How well do first-principles methods describe Cs4UGe8O20 (P21/c)?

### Volume
| source | value | notes |
|---|---|---|
| r2SCAN+U | 17.32 Å³/atom | calculated |
| expt. | 17.05 Å³/atom | 296 K, diffraction |